Simulation summary

According to r2SCAN meta-GGA, MgAl (space group R-3m) has a volume of 19.1 Å³/atom.
According to rev-vdW-DF2, monoclinic Sn2Ge6S3Se5 (space group Pm) has a volume of 23.7 Å³/atom.
At the revPBE+D3(BJ) level, orthorhombic AlH3 (space group Pnnm) shows a volume of 8.9 Å³/atom. Experiment gives it a volume of 9.52 Å³/atom (293 K, diffraction).
At the PET-MAD-S 1.6 (machine-learned potential) level, GaAlAsSb (space group R3m) shows a volume of 25.8 Å³/atom.